crystal, symmetry, case, theory, remark, result, experimental value
anatase titanium(IV) oxide, -, -, DFT-PBEsol, -, minimum optical phonon frequency ω_min at the Γ point (imaginary modes negative) 132.2 1/cm, -
cubic AlScO3, #221, -, vdW-DF, -, hole effective mass (harmonic mean over directions) 0.674 m_e, -
tetragonal lithium calcium orthosilicate, #121, -, rigid-ion Morse (force field), -, average volume per atom 10.5 Å³/atom, volume 10.33 Å³/atom (diffraction)
tetragonal Ni2NH, #115, at 8 GPa, DFT-PBEsol, -, ΔV/V0 -3.820 %, -
CdSnS2, P-6m2, -, B3LYP, -, calculated lowest direct bandgap 1.539 eV, -
pyrochlore lanthanum dititanate, -, +1.5% uniaxial strain along [110], DFT-r2SCAN, -, average volume per atom 13.0 Å³/atom, unstrained La2Ti2O7 (P21): volume 12.65 Å³/atom (diffraction)
α-caesium lead bromide, -, +1.8% shear strain between [110] and [001], PBE+D3, without LO-TO splitting, top zone-centre optical mode 98 1/cm, -
Sn2BiTaO6, Pmm2, -, DFT-PBE, doubtful: it includes the strain energy of another functional's geometry, E_f -1.65 eV per atom, -
tetragonal Ta3NbO10, #99, -, DFT-PBEsol, -, hole effective mass (harmonic mean over directions) 1.516 m_e, -
tetragonal PbBi2Te4, #119, at 6 GPa, DFT-PBE, -, average volume per atom 32.6 Å³/atom, -
Ni2AsBr, P-6m2, at 10 GPa, DFT-PBEsol, -, density of states N(E) averaged over approximately EF ± 0.2 eV 0.522 states/eV per atom; mean carrier speed at the Fermi energy 4.167 10⁵ m/s, -
tetragonal MnFePt6, #123, -, DFT-PBEsol, -, average volume per atom 14.5 Å³/atom, -
trigonal In6PAs3Sb2, #156, "+2.4% biaxial strain in the (0001) plane, other dimensions held", SevenNet-0 (machine-learned potential), -, total energy per atom referenced to zero strain 10.83 meV atom⁻¹; mean biaxial stress (tension positive) 2.756 GPa, -
PtMo2ReS8, P3m1, -, DFT-PBE, -, magnetic moment 0.00 μB/atom, -
ZrTi3O8, P-4m2, +0.75% uniaxial strain along [110], DFT-PBEsol, -, calculated lowest direct bandgap 2.186 eV, -
rock-salt yttrium monoantimonide, #225, at 2 GPa, DFT-PBE, -, calculated VBM–CBM gap 0.00 eV, -
tetragonal CuIn3As2Se2, #115, -3% uniaxial strain along [110], PET-MAD-S 1.6 (machine-learned potential), -, average volume per atom 26.3 Å³/atom, -
hcp Nb, P63/mmc, -, DFT-PBE, without LO-TO splitting, top zone-centre optical mode 238 1/cm, -
monoclinic NbTi3O8, #10, -1% biaxial strain in the (010) plane, vdW-DF-cx, -, total energy per atom referenced to zero strain 2.698 meV atom⁻¹; mean biaxial stress (tension positive) -3.742 GPa, -
tetragonal Sr2TiSnO6, #87, +0.8% uniaxial strain along [100], MACE-MPA-0 (machine-learned potential), -, average volume per atom 13.0 Å³/atom, -
MnFe3Pt2Pd2, Pmmm, -1.2% uniaxial strain along [100], DFT-PBEsol, -, density of states N(E) averaged over approximately EF ± 0.2 eV 1.101 states/eV per atom; spin polarisation near the Fermi level -39.23 %; maximum local spin moment 3.118 Bohr magnetons, -
cubic GeNiSi, #216, +2% biaxial strain in the (001) plane, DFT-PBE, -, average volume per atom 15.0 Å³/atom, -
orthorhombic LiPtVO4, #74, -, PBE+U, -, magnetic moment 0.00 μB/atom, -
trigonal Hf3Zr2Se10, #164, +1% biaxial strain in the (0001) plane, r2SCAN+rVV10, without LO-TO splitting, top zone-centre optical mode 262 1/cm, -
PbCdSSe, Pmm2, -, PET-OMat-S (machine-learned potential), -, average volume per atom 33.0 Å³/atom, -
tetragonal NbW2Ge3Si3, #107, "+2% biaxial strain in the (100) plane, other dimensions held", DFT-PBEsol, doubtful, total energy per atom referenced to zero strain 15.30 meV atom⁻¹, -
wurtzite gallium mononitride, #186, -, DFT-PBE, -, static εr 10.9, "static permittivity 9 (hexagonal, 298 K)"
rhombohedral SnSi7C8, #160, -1% uniaxial strain along [11-20], PET-OMAD-S (machine-learned potential), -, average volume per atom 10.9 Å³/atom, -
cubic NaLaZr2O6, #225, -, DFT-r2SCAN, -, ρ_calc 5.231 g/cm³; mean NN distance 2.230 Å; cell parameter a 8.238 Å; d_min(Zr–any atom) 2.060 Å, -
cubic KCdI3, #221, -, DFT-PBEsol, -, E_f -1.03 eV per atom, -
Ag2In3, C2/m, at 1 GPa, DFT-PBEsol, -, average volume per atom 20.8 Å³/atom, -
Hf2ZrNbO8, C222, -, DFT-PBEsol, -, density of states N(E) averaged over approximately EF ± 0.4 eV 0.495 states/eV per atom, -